First-principles data

At the r²SCAN level, Al1 Cd1 Ir2 (P4/mmm) (at the lattice parameters of Ir2ZnAl) (remark: without LO-TO splitting) shows a maximum zone-center phonon frequency (no LO-TO splitting) of 412 cm⁻¹.
At the GGA-PBEsol level, Ba1 Rh2 Sb2 (I4/mmm) (remark: without LO-TO splitting) shows a maximum zone-center phonon frequency (no LO-TO splitting) of 222 cm⁻¹.
According to GGA-PBEsol, ordered AlP0.75As0.25 (P-4m2) (+2% (001) biaxial strain) (remark: without LO-TO splitting) has a maximum zone-center phonon frequency (no LO-TO splitting) of 442 cm⁻¹.
At the WC level, Te (R-3) (at 0.5 GPa) (remark: without LO-TO splitting) shows a maximum zone-center phonon frequency (no LO-TO splitting) of 122 cm⁻¹. When Te (P3221) at ambient pressure is measured, the highest zone-centre phonon is 141 cm⁻¹ (Raman at room temperature).
At the GGA-PBEsol level, Ge1 Ni1 (P4/nmm) (-4.5% (110) biaxial strain) (remark: without LO-TO splitting) shows a maximum zone-center phonon frequency (no LO-TO splitting) of 364 cm⁻¹.
At the GGA-PBEsol level, As2 Os3 (P-3m1) (under +1.5% shear between [0001] and [11-20]) (remark: without LO-TO splitting) shows a maximum zone-center phonon frequency (no LO-TO splitting) of 277 cm⁻¹.
At the DFT-LDA level, Ag1 Cu1 (I41/amd) (remark: without LO-TO splitting) shows a maximum zone-center phonon frequency (no LO-TO splitting) of 235 cm⁻¹.
At the GGA-PBEsol level, Sr1 Te1 (P63/mmc) (at 4.5 GPa) (remark: without LO-TO splitting) shows a maximum zone-center phonon frequency (no LO-TO splitting) of 182 cm⁻¹.
At the GGA-PBEsol level, Al2 As3 Na6 P1 (Cm) (remark: without LO-TO splitting) shows a maximum zone-center phonon frequency (no LO-TO splitting) of 380 cm⁻¹.
At the EAM (force field) level, CoPt2Pd2 (I4mm) (on the lattice of CoPt2Ni2) (remark: without LO-TO splitting) shows a maximum zone-center phonon frequency (no LO-TO splitting) of 312 cm⁻¹.
According to PET-OMat-S (machine-learned potential), Au2 Pt1 Zn1 (P4mm) (remark: without LO-TO splitting) has a maximum zone-center phonon frequency (no LO-TO splitting) of 190 cm⁻¹.
At the GGA-PBEsol level, Mg2AlNbO6 (Fm-3m) (remark: without LO-TO splitting) shows a maximum zone-center phonon frequency (no LO-TO splitting) of 941 cm⁻¹.
At the GGA-PBEsol level, In2Al2PSb3 (P-4m2) (remark: without LO-TO splitting) shows a maximum zone-center phonon frequency (no LO-TO splitting) of 331 cm⁻¹.
At the GGA-PBEsol level, InGaPAs (Pmm2) (remark: without LO-TO splitting) shows a maximum zone-center phonon frequency (no LO-TO splitting) of 335 cm⁻¹.
According to PET-OMat-S (machine-learned potential), Co1 Ru1 Ta1 Zn1 (F-43m) (remark: without LO-TO splitting) has a maximum zone-center phonon frequency (no LO-TO splitting) of 223 cm⁻¹.
At the GGA-PBEsol level, B3 Ga1 N4 (Pm) (at the lattice parameters of ScB3N4) (remark: without LO-TO splitting) shows a maximum zone-center phonon frequency (no LO-TO splitting) of 1141 cm⁻¹.